At the HSE06 level, Ge substituting for Al (site 1 of 4) in Al6As5Sb (Pmm2) (1 in 12) shows a calculated widest band gap in the vicinity of the Fermi level of 0.924 eV and a calculated energy separation between the highest filled and lowest empty states of 0.000 eV. At the HSE06 level, a substitutional cobalt impurity at the vanadium site (Co_V) in monoclinic TiVCl6 (C2/m) (substituted fraction x = 1/4) shows a calculated widest band gap in the vicinity of the Fermi level of 1.366 eV, a calculated energy separation between the highest filled and lowest empty states of 1.366 eV, a total spin magnetic moment of the cell of 0.000 Bohr magnetons and a maximum local spin moment of 2.674 Bohr magnetons. At the PBEsol level, Ni substituting for B in Ca2BN2F (Pnma) (1 in 8) (remark: doubtful) shows a calculated widest band gap in the vicinity of the Fermi level of 1.826 eV. According to optB88-vdW, Cd3SSe2 (P63mc) has a calculated widest band gap in the vicinity of the Fermi level of 0.540 eV and a calculated energy separation between the highest filled and lowest empty states of 0.540 eV. At the PBEsol level, Sc2TaNbO8 (C2) shows a calculated widest band gap in the vicinity of the Fermi level of 3.317 eV and a calculated energy separation between the highest filled and lowest empty states of 3.317 eV. At the HSE06 level, rhombohedral MgPdF6 (R-3) shows a calculated widest band gap in the vicinity of the Fermi level of 4.170 eV and a calculated energy separation between the highest filled and lowest empty states of 4.170 eV. According to r2SCAN, Cd substituting for Hg in CuHgF5 (P-1) (1 in 4) has a calculated widest band gap in the vicinity of the Fermi level of 1.821 eV and a calculated energy separation between the highest filled and lowest empty states of 0.672 eV. According to SCAN0, a neutral vanadium-on-silver antisite in cubic Ag3VSe4 (P-43m) (cell size N_atoms = 32) (remark: doubtful: the run may have ended in a false, metastable or unconverged electronic or spin state) has a calculated widest band gap in the vicinity of the Fermi level of 2.201 eV, a calculated energy separation between the highest filled and lowest empty states of 2.201 eV, a total spin magnetic moment of the cell of 2 Bohr magnetons and a maximum local spin moment of 1.197 Bohr magnetons. According to r2SCAN, a substitutional molybdenum impurity at the zirconium site (Mo_Zr) in zircon (ZrSiO4) (substituted fraction x = 1/6) has a calculated widest band gap in the vicinity of the Fermi level of 1.624 eV and a calculated energy separation between the highest filled and lowest empty states of 0.000 eV. In the lab, undoped ZrSiO4 (I41/amd) shows a band gap of 7.1 eV (estimate from synchrotron-excited luminescence spectra). At the HSE06 level, a substitutional sulfur impurity at the bromine site (S_Br) in monoclinic Tl5F3Br2 (C2/m) (x_S = 16.7%) (remark: doubtful: a hybrid seldom loses a moment, so this one has probably kept a false state from its start) shows a calculated widest band gap in the vicinity of the Fermi level of 1.832 eV, a calculated energy separation between the highest filled and lowest empty states of 0.000 eV, a total spin magnetic moment of the cell of 0.000 Bohr magnetons and a maximum local spin moment of 0.000 Bohr magnetons. At the SCAN0 level, β′-MoO3 shows a calculated widest band gap in the vicinity of the Fermi level of 3.451 eV and a calculated energy separation between the highest filled and lowest empty states of 3.451 eV. In experiments on MoO3 (α, orthorhombic), the band gap is 3.0 eV (bulk, approximate value). According to RS-DDH, a neutral F vacancy in NaBaGaF6 (P312) (27-atom cell) has a calculated widest band gap in the vicinity of the Fermi level of 5.755 eV, a calculated energy separation between the highest filled and lowest empty states of 4.428 eV, a total spin magnetic moment of the cell of 1 Bohr magnetons and a maximum local spin moment of 0.152 Bohr magnetons.